t-selenium, +1% isotropic strain within the (11-20) plane | PBE+D3(BJ) | calculated smallest direct gap 0.409 eV [observed: unstrained Se (P3221): smallest direct gap = 1.95 eV (at an unstated temperature)]
SnPbS2 (P4/nmm, #129), using the SnPbSe2 cell parameters | r2SCAN | calculated smallest direct gap 1.075 eV
2H-WSSe | HSE06@PBE | calculated smallest direct gap 2.269 eV [observed: WSSe (alloy, P63/mmc): optical gap = 1.77 eV (1 layer, micro-photoluminescence peak)]
magnesium silicon arsenide (Pna2_1, #33) | WC | calculated smallest direct gap 1.406 eV [observed: MgSiAs2 (I-42d): band gap = 1.83 eV]
naquite (iron monosilicide) | GW (G₀W₀@PBE) (remark: doubtful: the step to a band edge, which was taken from another method's bands, may not hold here) | calculated smallest direct gap 0.179 eV [observed: smallest direct gap = 0.07 eV (cubic FeSi (B20), single crystal, 7 K, spectroscopic ellipsometry)]
ordered Cs0.5Li1.5S (P-3m1, #164) | HSE06@PBE | calculated smallest direct gap 3.815 eV
ordered CdS0.75Se0.25 (Pm, #6) | PBE0@PBE | calculated smallest direct gap 2.625 eV
Ge3Si (R3m) | PBE | calculated smallest direct gap 0.371 eV
Zn3S2Se (P3m1, #156) | PBEsol | calculated smallest direct gap 1.496 eV
W4S3Se4Te (P3m1) | GFN1-xTB (tight binding) | calculated smallest direct gap 1.486 eV
MoSeS (P-3m1), -1% uniaxial strain along [11-20] | HSE06@PBE | calculated smallest direct gap 1.233 eV
cubic STO (Pm-3m, #221), +1% isotropic strain within the (111) plane | GW (G₀W₀@LDA) | calculated smallest direct gap 3.536 eV [observed: unstrained SrTiO3 (cubic perovskite, Pm-3m): smallest direct gap = 3.77 eV (single crystal, 300 K, spectroscopic ellipsometry)]
CaCdAsBr (Pmm2), at 1 GPa | PBE | calculated smallest direct gap 1.539 eV
ScGe2SbS5, 2D slab, uniaxial ε = +2% along the shortest lattice translation | LDA | calculated smallest direct gap 0.831 eV
LaScB2S6 (R-3, #148) | PBEsol | calculated smallest direct gap 2.014 eV
pyrochlore calcium pyroniobate | WC | calculated smallest direct gap 1.596 eV
InGaO3 (R3c, #161), -3% isotropic strain within the (11-20) plane | GLLB-SC | calculated smallest direct gap 3.568 eV [observed: unstrained InGaO3 (β-Ga2O3 type, C2/m): band gap = 3.3 eV (approximate)]
Ba2CaWS6 (I4/m), +3% biaxial strain in the (100) plane, other dimensions held | PBEsol | calculated smallest direct gap 0.450 eV
zinc-blende aluminum nitride | TASK | calculated smallest direct gap 5.580 eV [observed: AlN (F-43m): smallest direct gap = 5.93 eV (film, spectroscopic ellipsometry)]
ordered Mg0.25Cd0.25Zn0.5S (Cm, #8) | LDA | calculated smallest direct gap 1.793 eV
hexagonal Na3Sb (P63/mmc) | RPBE | calculated smallest direct gap 0.387 eV [observed: band gap = 1.1 eV (hexagonal, n-type photocathode)]
ordered Mg0.25Zn0.75O (Amm2, #38), -3.6% [010] uniaxial strain, lateral dimensions fixed | r²SCAN+D3(BJ) | calculated smallest direct gap 1.759 eV [observed: Mg0.25Zn0.75O (alloy, P63mc): band gap = 3.83 eV (film, optical absorption)]
W2MoO9 (Cmmm), +2.25% shear strain between [001] and [010] | HSE06@PBE | calculated smallest direct gap 2.603 eV
HfSSe (P-3m1) | LDA | calculated smallest direct gap 1.350 eV